Task: estimate the PBE+U result for BFeLiO₃ (No. 9).
Answer: unit-cell edge length a 5.206 Å, b 9.012 Å, unit-cell parameter c 10.37 Å and conventional unit-cell parameter β 91.60 °

Task: estimate the PBE result for TaNbN2 (Pmm2) (-1.2% biaxial strain in the (100) plane).
Answer: computed electronic band gap 0.00 eV

Q: What does MACE-MPA-0 (machine-learned potential) give for Heusler Ag₂LiSn?
A: The incompressibility is 59 GPa.

Task: estimate the PBE+D3(BJ) result for S₂Se₂SnV (No. 164) (in the unit cell of VPtS₂Se₂).
Answer: computed electronic band gap 0.00 eV

Measurements on CaF2 (Fm-3m) find a density of 3.18 g/cm³ (cubic, 293 K) and a = 5.45 Å.
Q: What does LDA give for CaF₂ (No. 225)?
A: The calculated density is 3.416 g/cm^3, the mean nearest-neighbour distance is 2.310 Å, the unit-cell edge length a is 5.335 Å and the mean Ca-site bond distance (CN = 8) is 2.310 Å.

Experimentally, NiSb (P63/mmc) has a formation enthalpy of -70.61 kJ/mol (powder, 298 K, high-temperature direct synthesis calorimetry).
Task: estimate the PBEsol result for breithauptite (NiSb).
Answer: formation energy from the elements -0.32 eV atom⁻¹

Q: What does PBEsol give for Ga₂Sr (No. 191)?
A: The DOS within ~0.2 eV of EF is 0.441 states/eV per atom, the average electron speed at the Fermi level is 5.602 10⁵ m/s, the VRH shear modulus G is 34.27 GPa, the polycrystalline Young's modulus (Hill) is 82.76 GPa, the C11 is 114.5 GPa and the C12 is 29.71 GPa.

Q: What does PBE give for TeSe5 (C2)?
A: The average volume per atom is 29.8 Å3/atom.

Task: estimate the PBE+D3(BJ) result for WReS2Te2 (P-6m2).
Answer: unit-cell edge length a 3.378 Å, unit-cell parameter c 12.64 Å, calculated density 9.164 g/cm^3 and mean nearest-neighbour distance 2.558 Å

Task: estimate the PBE result for ordered In₀.₂Ga₀.₈As (No. 160) (ε_[11̄00] = -0.8%, uniaxial).
Answer: unit-cell edge length a 4.106 Å, unit-cell parameter c 50.71 Å, calculated density 5.143 g/cm^3, mean nearest-neighbour distance 2.501 Å, smallest first-neighbour distance of gallium 2.479 Å and maximum first-shell bond length around gallium 2.514 Å

Task: estimate the PBEsol result for HfO₄Sn (No. 113).
Answer: formation energy from the elements -2.59 eV atom⁻¹

Task: estimate the PBE result for LaSnAlTiO6 (F-43m) (remark: doubtful).
Answer: direction-averaged hole mass mh (harmonic mean) 0.843 m0

In experiments on CSi (3C, F-43m), the smallest direct gap is 6.0 eV (298 K).
Q: What does HSE06@PBE give for 4H-CSi (No. 186)?
A: The computed smallest direct gap is 4.448 eV.

Task: estimate the PBE+U result for La₅NiO₁₆Re₃ (No. 2).
Answer: formation energy from the elements -2.95 eV atom⁻¹

Task: estimate the HSEsol result for GeSi7 (Pm) (on the lattice of SnSi7).
Answer: computed smallest direct gap 1.025 eV

Q: What does HSE06@PBE give for HfO₆SnSr₂ (No. 123)?
A: The computed electronic band gap is 4.02 eV.